PET-OMat-S (machine-learned potential) run on ordered Ge0.25Si0.75 (R3m) (remark: without LO-TO splitting) finished: highest optical phonon frequency at Γ = 485 cm⁻¹ [observed: Ge0.25Si0.75 (diamond-type random alloy, Fd-3m): highest zone-centre phonon = 502 cm⁻¹ (film, 300 K, Raman scattering)]
GGA-PBEsol run on ordered Sn0.5Ge0.1Si0.4 (R3m) finished: E_form = 0.18 eV atom⁻¹
PET-OMAD-S (machine-learned potential) run on RuZrSi (P-62m), -3% (0001) biaxial strain, out-of-plane dimension fixed finished: total energy per atom referenced to zero strain = 39.46 meV/atom, half-trace of the in-plane stress tensor (compression negative) = -14.50 GPa
MACE-MPA-0 (machine-learned potential) run on O3-TiNaO2 finished: atomic volume = 10.9 Å³/atom
PET-OMAD-S (machine-learned potential) run on CrN (P-6m2), +2.4% isotropic strain within the (11-20) plane finished: total energy per atom referenced to zero strain = 19.81 meV/atom, half-trace of the in-plane stress tensor (compression negative) = 16.11 GPa
HSE06@PBE run on Mg2GeSiN4 (P21) finished: theoretical minimum direct band gap = 4.971 eV
GGA-PBEsol run on Al3PAs2 (P3m1), +2.4% isotropic strain within the (0001) plane finished: atomic volume = 22.9 Å³/atom
SevenNet-l3i5 (machine-learned potential) run on NbYPb2O6 (Fm-3m), in the Ba2YNbO6 lattice finished: lowest zone-center optical phonon frequency (negative if imaginary) = -179.8 cm⁻¹
TPSS run on CdO, sheet finished: workfunction = 4.50 eV
LDA run on CrCS (Pmn21) finished: DOS within ~0.2 eV of EF = 0.635 states/eV per atom
r²SCAN run on InAl2Sc3Y2N8 (Pmm2) finished: cell length a = 3.169 Å, length of lattice vector b = 4.634 Å, lattice constant c = 12.75 Å, ρ_calc = 5.266 g/cc, mean NN distance = 2.190 Å, min. Y–1NN distance = 2.281 Å
rev-vdW-DF2 run on PbZnSe2 (P3m1) finished: ρ_calc = 6.774 g/cc, mean NN distance = 2.640 Å, cell length a = 4.035 Å, lattice constant c = 14.97 Å, mean radius of the first coordination shell around the zinc site = 2.676 Å
LDA run on TiSiO4 (P-3m1), in the GeSiO4 lattice finished: theoretical VBM–CBM gap = 3.52 eV
spline MEAM (force field) run on β-Ta (P42/mnm), -3% uniaxial strain along [001], other dimensions held finished: total energy per atom referenced to zero strain = 18.76 meV/atom, applied uniaxial stress (σ > 0 for tension) = -11.17 GPa
PET-OMat-S+D3(BJ) (machine-learned potential) run on GaScY6N8 (C2/m) finished: atomic volume = 13.4 Å³/atom
GGA-PBE run on Bi2Mo3Zr3 (R32), -3% isotropic strain within the (0001) plane finished: total energy per atom referenced to zero strain = 22.81 meV/atom, half-trace of the in-plane stress tensor (compression negative) = -6.489 GPa